compound; space group; system; functional; remark; volume per atom [Å³ per atom]; observed
HgSiS; Pmn21; -; sX-LDA; -; 21; -
MoTa2W3; P-3m1, #164; -; PET-OMat-S (machine-learned potential); -; 17; -
Sc2SbAsO6; R3m, #160; biaxially strained by +1.6% in the (10-10) plane; LDA; -; 14; -
AgZnPO4; I-4; +0.8% biaxial strain in the (001) plane; PBEsol; -; 14; unstrained AgZnPO4 (P21/c): volume 14.08 Å³/atom (296 K, diffraction)
Na2HOCl; P21/m; -; r2SCAN; -; 15; -
NiCuZnAl; Cmm2; -; r2SCAN; -; 12; -
Ba2Pb2As2O; I4/mmm, #139; -; MACE-MPA-0 (machine-learned potential); -; 30; -
Ag5Sn; C2, #5; -; r2SCAN; -; 18; -
RuPt; R-3m, #166; -; r2SCAN; -; 14; -
BaS3; P-421m, #113; -; r2SCAN; -; 25; BaS3 (P21212): volume 24.16 Å³/atom (diffraction)
BeAu2SiTe4; I-4, #82; -; r2SCAN; -; 27; -
Sn2TiS6; C2/m, #12; -; r²SCAN+rVV10; -; 22; -
NiSnO3; R-3, #148; -1.5% axial strain in the [11-20] direction; rigid-ion Morse (force field); -; 11; -
BaGeAs2O8; C2/m, #12; biaxially strained by -0.5% in the (001) plane; r2SCAN; -; 14; -
HfTaGe; I4/mmm, #139; -; GAM; -; 18; -
FeMn; Pm-3m; -; r2SCAN; doubtful; 12; -
AlScIn2N4; C2/m, #12; -; PET-OMat-S+D3(BJ) (machine-learned potential); -; 11; -
AgNO3; R-3c, #167; -; PBEsol+D3(BJ); -; 12; AgNO3 (Pbca): volume 12.97 Å³/atom (diffraction)
pyrite-type OsSe2; -; -; r2SCAN; -; 18; volume 17.52 Å³/atom (diffraction)
Mg2CdZnO4; P-4m2; -; PBEsol; -; 13; -
Sn2S3Te; Pmn21, #31; -; rev-vdW-DF2; -; 26; -
Ba2LaTaO6; C2/m, #12; -; HSE06; -; 16; -
BaMgTiSe4; P4/nbm; -; PBEsol; -; 30; -
orthorhombic MgSiN2; -; -; MS-PBEl; -; 11; -